DFT results

- rubidium lithium yttrium fluoride Rb2LiYF6 [Fm-3m]: r2SCAN electronic permittivity 2.17, lowest optical vibration at Γ 76 cm⁻¹, highest vibration at Γ, with the longitudinal shift 487 cm⁻¹, mean frequency of the polar vibrations 141 cm⁻¹
- HfSe2I2 [C2/m]: r2SCAN electronic permittivity 5.89
- plumbous chloride [Fm-3m]: r2SCAN+rVV10 lowest optical vibration 78 cm⁻¹, top vibration frequency 197 cm⁻¹
- ordered Ba0.9375Sr0.0625TiO3 [Imm2]: r2SCAN+rVV10 density 5.99 g/cm³, energy above competing phases 2 meV/atom, cohesive energy 6.62 eV/atom
- Cs2PtSb2 [Cmcm], temperature: 200: Boltzmann equation in PET-MAD, on a structure that the potential relaxed and DFT didn't share of the lattice thermal conductivity that is tunnelling between modes at 200 K by the Boltzmann equation in a learned potential 16 %, share of the heat-carrying phonons' scattering that is by four-phonon collisions at 200 K by the Boltzmann equation in a learned potential 25 %, free path beyond which half of the heat is carried at 200 K by the Boltzmann equation in a learned potential 6.9 nm
- rubidium yttrium rhodium oxide RbYRh4O8 [P-1], temperature: 300: Boltzmann equation in PET-MAD, on a structure that the potential relaxed and DFT didn't share of the lattice thermal conductivity that is tunnelling between modes at 300 K by the Boltzmann equation in a learned potential 5 %, share of the heat-carrying phonons' scattering that is by four-phonon collisions at 300 K by the Boltzmann equation in a learned potential 4 %, free path beyond which half of the heat is carried at 300 K by the Boltzmann equation in a learned potential 15.2 nm
- Ti5N4H [R-3m]: r2SCAN spread of the superconducting gap over the Fermi surface in r2SCAN 33 %, coherence length without defects in r2SCAN 10 nm, London penetration depth without defects 74 nm, product of λ and the phonons' mean square energy in r2SCAN 1838 meV², logarithmic mean energy of the phonons that couple in r2SCAN 35.5 meV
- m-zirconium(IV) oxide: DD-r2SCANH with spin-orbit coupling calculated band gap 5.96 eV [experiment: band gap 5.5 eV]